Computed values

We ran SevenNet-l3i5 (machine-learned potential) on ordered K0.5Na0.5TaSe3 in P4/mmm, #123 and found that its average volume per atom is 27.2 A^3/atom. We ran PBE+D3 on ordered Si2.5Ge0.5N4 in Pm, #6 (+3% biaxial strain in the (001) plane) and found that its hole conductivity effective mass (directional harmonic mean) is 1.020 m_e. We ran HSE06@PBE on YAH (yttrium orthoaluminate) and found that its calculated direct band gap is 5.764 eV. We ran PBE on Heusler Rh2CuSn in Fm-3m, #225 (+2.4% biaxial strain in the (001) plane) and found that its lowest zone-centre optic mode frequency (negative when imaginary) is 141.8 cm^-1. In the lab, C (diamond, Fd-3m) shows a band gap of 5.47 eV. When lonsdaleite (carbon) in P63/mmc, #194 is calculated with rSCAN, the calculated electronic band gap is 3.60 eV. We ran GFN1-xTB (tight binding) on RuNi3Si4 in Pm, #6 and found that its average volume per atom is 14.1 A^3/atom. When unstrained Mn3IrN (Pm-3m) is measured, the volume is 11.98 Å³/atom (diffraction). We ran SevenNet-0 (machine-learned potential) on Mn3IrN in Pm-3m (-0.5% biaxial strain in the (001) plane) and found that its average volume per atom is 11.8 A^3/atom. We ran SevenNet-l3i5 (machine-learned potential) on CdPtCl6 in R-3, #148 and found that its average volume per atom is 23.5 A^3/atom. When hexagonal hafnium diboride (+1.6% biaxial strain in the (0001) plane) is calculated with PW91 (remark: without LO-TO splitting), the highest phonon wavenumber at q = 0 (without LO–TO splitting) is 732 cm^-1. When Ba3SnTa2O9 in P-3m1, #164 is calculated with MACE-MPA-0 (machine-learned potential), the bulk modulus B is 107 GPa. When Rb4HgP2 in R-3m, #166 is calculated with PET-OMAD-S (machine-learned potential), the lowest zone-centre optic mode frequency (negative when imaginary) is 35.26 cm^-1. We ran Tersoff (force field) on ordered Si0.5Ge0.5 in Imm2, #44 and found that its bulk modulus B is 86 GPa. When SiZr2GeO8 in Pmm2 is calculated with PBE+D3(BJ), the d_max from Zr to its first coordination shell is 2.018 Å. When W6AlSiC4 in P-6m2 is calculated with PBEsol, the average volume per atom is 12.1 A^3/atom. When a sheet of TiSe2 (+2% biaxial strain in its plane) is calculated with PBEsol, the E_strained − E_unstrained is 6.118 meV per atom and the mean normal membrane stress (tension positive) is 1.389 N/m. We ran AM05 on Ga2AsBi in P-4m2, #115 (remark: without LO-TO splitting) and found that its highest phonon wavenumber at q = 0 (without LO–TO splitting) is 226 cm^-1. When fluorite-type PtSn2 is calculated with WC, the density of states N(E) averaged over approximately EF ± 0.2 eV is 0.343 states/eV per atom and the average Fermi velocity is 9.026 10⁵ m/s. When Mg2Pb3S4Se in Imm2, #44 (+3% biaxial strain in the (001) plane) is calculated with rev-vdW-DF2, the electron effective mass m* is 0.23 m_e. When Pb2SbTaO6 in Pmm2, #25 is calculated with vdW-DF-cx, the hole conductivity effective mass (directional harmonic mean) is 1.225 m_e. When Nb4AsP3 in C2 is calculated with PBE, the smallest first-neighbour distance of phosphorus is 2.532 Å and the d_max from P to its first coordination shell is 2.578 Å. When Pb2Si3C3Sn2 in R3m is calculated with r2SCAN (remark: doubtful: it includes the strain energy of another functional's geometry), the ΔEf is 0.36 eV atom⁻¹. When Hf4CSb4 in I4/mmm, #139 is calculated with PET-OMat-S (machine-learned potential), the ΔEf is 0.10 eV atom⁻¹. In experiments on Mo0.5W0.5S2 (alloy, 2H, P63/mmc), the smallest direct gap is 1.94 eV (80 K, reflectance spectroscopy). When WMoS4 in R3m is calculated with PBE+D3(BJ), the calculated direct band gap is 1.562 eV. When Li4ZrTiSi2O10 in P4mm (-2.4% biaxial strain in the (001) plane) is calculated with PET-OMat-S (machine-learned potential), the E_strained − E_unstrained is 7.619 meV per atom and the ⟨σ∥⟩ (tension positive) is -4.851 GPa.